We ran BEEF-vdW on Mn6SiGeC2 (#121) and found that its density of states within about 0.2 eV of the Fermi energy is 0.660 states/eV per atom, its spin polarization near EF is 1.19 % and its largest local spin magnetic moment μ_spin is 2.693 Bohr magnetons.

We ran r²SCAN+D4 on C14H12N2S4 (#2) and found that its calculated smallest valence-to-conduction band gap at the same k-point is 0.874 eV.

When B2 lanthanum arsenide is calculated with MACE-MPA-0 (machine-learned potential), the volume is 26.4 A^3/atom. Experiment gives LaAs (Fm-3m) a volume of 28.72 Å³/atom (diffraction).

When CrFCl2 (#71) (+2% biaxial strain in the (001) plane) is calculated with rev-vdW-DF2, the volume is 19.1 A^3/atom.

We ran HSE06 on InSc3STe5 (#8) and found that its calculated band-gap energy is 0.81 eV.

When Ca2Ir4ZnPb3 (#115) is calculated with r2SCAN, the density of states within about 0.2 eV of the Fermi energy is 0.478 states/eV per atom.

When Cd2BiPS6 (#36) is calculated with AK13 (remark: doubtful), the hole effective mass (harmonic mean over directions) is 0.905 mₑ.

We ran HSE06+BSE on SiO2 (P1) (+2% uniaxial strain along [100], other dimensions held) and found that its lowest direct exciton binding energy is 1.650 eV and its refractive index at 589 nm including excitonic effects is 1.491. As measured, unstrained SiO2 (α-cristobalite) has a refractive index of 1.484 (single value). As measured, unstrained SiO2 (α-quartz, P3121) has an exciton binding energy of 0.6 eV (single crystal, approximate, absorption edge minus first exciton peak).

When KSrGeO3F (#187) is calculated with SevenNet-0 (machine-learned potential), the volume is 20.0 A^3/atom.

We ran HSE06 on potassium thioarsenate (#217) and found that its effective mass of electrons is 0.76 mₑ.

We ran PET-OMat-S (machine-learned potential) on Co3PtCu3 (Imm2) (remark: without LO-TO splitting) and found that its highest Γ-point phonon frequency is 256 cm⁻¹.

We ran LDA on NbSn2S2Se4 (#156) (+2.4% biaxial strain in the (0001) plane, other dimensions held) and found that its density of states within about 0.2 eV of the Fermi energy is 0.673 states/eV per atom.